Simulation summary

Calculations on BeMgSe6Zn4 in P3m1, no. 156 with PBEsol yield a volume per atom of 22.0 Å³ per atom. In the lab, Ga3P2Sb (alloy, F-43m) shows a band gap of 1.65 eV (film). With HSE03, we obtain for Ga3P2Sb in I-4m2, no. 119 (+2.4% (001) biaxial strain) a calculated energy band gap of 0.96 eV. Calculations on AlGa3P2Sb2 in C2, no. 5 with HSE06 yield an average bond length from Al to its 4 closest atoms of 2.517 Å and an average bond length from Ga to its 4 closest atoms of 2.514 Å. With PBEsol, we obtain for LaNiPdZn in R3m, no. 160 an elastic constant C13 of 61.50 GPa, an elastic constant C33 of 128.2 GPa, an elastic constant C44 of 25.30 GPa, a Poisson's ratio (Hill) of 0.336, a vL (polycrystal) of 3.995 km/s and a transverse wave speed cT in a polycrystalline solid of 1.986 km/s.